Simulation summary

## IrAs (space group P63/mmc)
PBE results
heat of formation: -0.09 eV per atom

## chalcopyrite-type zinc germanium phosphide
HSE06+D3 results
heat of formation: -0.26 eV per atom
lab value: formation enthalpy -96.7 kJ/mol

## tetragonal Pt<sub>6</sub>Tl<sub>2</sub>P (space group I4/mmm)
r2SCAN results
heat of formation: -0.22 eV per atom

## tetragonal strontium titanate (space group I4/mcm)
rev-vdW-DF2 results
heat of formation: -3.37 eV per atom
lab value: SrTiO3 (Pm-3m): formation enthalpy -1671 kJ/mol (298 K, Kubaschewski's thermochemical tables)